Calculated properties

BiSbSe2Te, neutral antisite Bi on the Sb sublattice in a sheet, 20-atom cell
functional: PBE0@PBE
computed widest gap in the density of states around E_F: 2.044 eV
computed energy separation between the highest filled and lowest empty states: 2.044 eV

LiCuO (Cmme), neutral O vacancy defect, 24-atom cell
functional: B3LYP
computed widest gap in the density of states around E_F: 3.097 eV
computed energy separation between the highest filled and lowest empty states: 3.097 eV

alpha-Bi2SeO5 (Aem2), Ge substituting for Bi (3-fold site), 1 in 8
functional: HSE06@PBE
remark: doubtful
computed widest gap in the density of states around E_F: 1.610 eV

LiSr2CoN2 (P42/mnm), Na substituting for Li, 1 in 4
functional: AM05+U
computed widest gap in the density of states around E_F: 0.715 eV
computed energy separation between the highest filled and lowest empty states: 0.715 eV

yttrium tantalate (C2/m)
functional: HSEsol
computed widest gap in the density of states around E_F: 5.191 eV
computed energy separation between the highest filled and lowest empty states: 5.191 eV
expt.: YTaO4 (P2/c): optical gap = 5.1 eV (at an unstated temperature, from absorption and luminescence, on a powder)

tin(IV) sulfide, P substituting for S in a sheet, 1 in 24
functional: HSE06
remark: doubtful
computed widest gap in the density of states around E_F: 1.244 eV

In3AlS6 (R3), Hg substituting for In (site 1 of 3), 1 in 9
functional: PBE0
computed widest gap in the density of states around E_F: 1.363 eV
computed energy separation between the highest filled and lowest empty states: 0.000 eV
total spin moment per cell: 0.987 Bohr magnetons
maximum site-projected spin moment: 0.115 Bohr magnetons

MgAu2TiGe2 (R3m), Si substituting for Ge (10-fold site), 1 in 8
functional: mBJ
computed widest gap in the density of states around E_F: 0.240 eV
computed energy separation between the highest filled and lowest empty states: 0.240 eV

Hf3ZrO8 (P-4m2)
functional: LDA
computed widest gap in the density of states around E_F: 4.255 eV
computed energy separation between the highest filled and lowest empty states: 4.255 eV

Ga2AlN3 (P63mc), Zn substituting for Ga (site 2 of 2), 1 in 16
functional: PBE
computed widest gap in the density of states around E_F: 2.341 eV
computed energy separation between the highest filled and lowest empty states: 0.000 eV
expt.: Ga2AlN3 (alloy, P63mc): band gap = 4.09 eV (film, photoluminescence peak)

Cd2TeSe (C222), neutral Te vacancy defect, under -3.6% of biaxial strain in the (110) plane ({100} on the underlying cubic axes), 32-atom cell
functional: r2SCAN
computed widest gap in the density of states around E_F: 1.391 eV
computed energy separation between the highest filled and lowest empty states: 1.391 eV

zinc-blende SiGe (F-43m), neutral Si-on-Ge antisite, 32-atom cell
functional: HSE06
computed widest gap in the density of states around E_F: 1.155 eV
computed energy separation between the highest filled and lowest empty states: 1.155 eV
expt.: Si0.5Ge0.5 (alloy, amorphous): optical gap = 1.43 eV (film, hydrogenated a-Si,Ge:H, about 50 at.% Ge, magnetron sputtered, Tauc plot)